the Ta-Nb-Pt compound TaNbPt8 (Cmmm, orthorhombic) was studied in PET-OMAD-S (machine-learned potential), where its compression modulus equals 256 GPa.
the Mn-Pt-Ga compound MnPtGa2 (P4/mmm, tetragonal) was studied in DFT (PBEsol) (remark: not the ground state), where its compression modulus equals 156 GPa.
Within DFT (r2SCAN), the Cr-Co-Ir compound Cr13CoIr2 (P4/mmm, tetragonal) (on the lattice of Fe13CoIr2) (remark: doubtful) is found to have a compression modulus of 193 GPa.
Within PET-OMAD-S (machine-learned potential), CaInCl3 (calcium indium chloride) (R3m, rhombohedral) is found to have a compression modulus of 21 GPa.
the Co-Ta-Al compound Co2TaAl (P4/mmm, tetragonal) (on the lattice of Ti2TaAl) was studied in DFT (PBEsol), where its compression modulus equals 49 GPa.
Within MACE-MPA-0 (machine-learned potential), the Mn-Ir-Ga-Al compound Mn2Ir4GaAl (P4/mmm, tetragonal) is found to have a compression modulus of 243 GPa.
Gd2PtAl4Si2 (I4/mmm) was studied in PET-OMat-S (machine-learned potential), where its compression modulus equals 93 GPa.
Rb8AgAuBr6 (rubidium silver gold bromide) (Immm, orthorhombic) was studied in PET-OMAD-S (machine-learned potential), where its compression modulus equals 12 GPa.
Within DFT (PBEsol), lead(II) telluride (Fm-3m, cubic) (on the lattice of InTe) is found to have a compression modulus of 79 GPa. When unstrained PbTe (NaCl-type, Fm-3m) is measured, the bulk modulus is 38.9 GPa (298 K, X-ray diffraction).
the Fe-Co-Pt-Ni compound FeCoPtNi (Pmmm, orthorhombic) was studied in EAM (force field), where its compression modulus equals 185 GPa.
lithium hexafluoroniobate (R-3, rhombohedral) was studied in SevenNet-l3i5 (machine-learned potential) (remark: doubtful), where its compression modulus equals 27 GPa.
In2PAs (P4/mmm) was studied in DFT (PBEsol), where its compression modulus equals 78 GPa.
CsMg4SbAs2 (P4/mmm, tetragonal) was studied in DFT (LDA), where its compression modulus equals 33 GPa.
Within HSEsol, the Ti-V-Mo compound Ti2V3Mo (R-3m, rhombohedral) is found to have a compression modulus of 193 GPa.
Within DFT (PBEsol), BaPd2Zn (Pmmn) is found to have a compression modulus of 50 GPa.
arsenic pentachloride (P21/c, monoclinic) was studied in rVV10, where its compression modulus equals 12 GPa.
the Ba-Au-Ga compound BaAuGa2 (Cmcm, orthorhombic) was studied in DFT (PBEsol), where its compression modulus equals 53 GPa.
Within DFT (LDA), Ba2RuHgN (barium ruthenium mercury nitride) (P4/mmm, tetragonal) is found to have a compression modulus of 77 GPa.
Sr3Ag2Zn2Sb4 (P-3m1) was studied in SOGGA, where its compression modulus equals 49 GPa.
Within GAM, Mg4Se3S (P-43m, cubic) is found to have a compression modulus of 44 GPa.
Within EAM (force field), Zr3PtNiCuAl3 (P-6, hexagonal) is found to have a compression modulus of 112 GPa.
Within hybrid DFT (HSE06), the Zr-Ru-Ni-Bi compound Zr2RuNiBi2 (I-42d, tetragonal) is found to have a compression modulus of 132 GPa.
B2 ZnY was studied in rev-vdW-DF2, where its compression modulus equals 64 GPa. In the lab, it shows a bulk modulus of 64.2 GPa (single crystal, from single-crystal elastic constants).
Within DFT (r2SCAN), BaCdPCl (R3m, rhombohedral) is found to have a compression modulus of 22 GPa.